First-principles data

Formula & Symmetry & Case & Functional & Result & experimental value \\
\hline
tetragonal O4 Ti1 V1 & I$\bar{4}$m2, No. 119 & under uniaxial strain of +2.4% in the [001] direction & GGA-PBE & density of states within about 0.2 eV of the Fermi energy 0.562 states/eV per atom; spin polarization near the Fermi level 96.99 %; largest local magnetic moment (spin contribution) 0.795 Bohr magnetons; strain energy E$_{s}$ 1.921 meV per atom; applied uniaxial stress (σ > 0 for tension) 2.090 GPa & - \\
monoclinic Al1 In2 N2 P1 & Pm, No. 6 & - & GGA-PBEsol & density of states within about 0.4 eV of the Fermi energy 0.065 states/eV per atom & - \\
orthorhombic Mo3 S8 W1 & Pmm2, No. 25 & (010)-plane biaxial strain: +2.4% & PBE+D3(BJ) & electron effective mass m* 0.62 m₀ & - \\
cubic Cl6 Cs3 Gd1 & Fm$\bar{3}$m, No. 225 & - & PBE+U & largest local magnetic moment (spin contribution) 6.850 Bohr magnetons & - \\
rhombohedral Cu4 P10 Pb1 & R3m, No. 160 & - & PET-MAD-S 1.6 (machine-learned potential) & mean atomic volume 18.7 A^3/atom & - \\
WZrS2Te2 & Pm & +1.6% uniaxial strain along [010] & PBE+D3(BJ) & density of states within about 0.4 eV of the Fermi energy 0.331 states/eV per atom; strain energy E$_{s}$ 1.781 meV per atom; applied uniaxial stress (σ > 0 for tension) 1.558 GPa & - \\
α-cristobalite SiO2 & P41212 & -2% uniaxial strain along [110] & non-SCC DFTB (tight binding) & mean atomic volume 13.2 A^3/atom & unstrained SiO2 (P41212): volume 14.40 Å³/atom (338 K, diffraction) \\
rocksalt GaN & - & - & GGA-PBE & mean atomic volume 9.7 A^3/atom & GaN (P63mc): volume 11.52 Å³/atom (diffraction) \\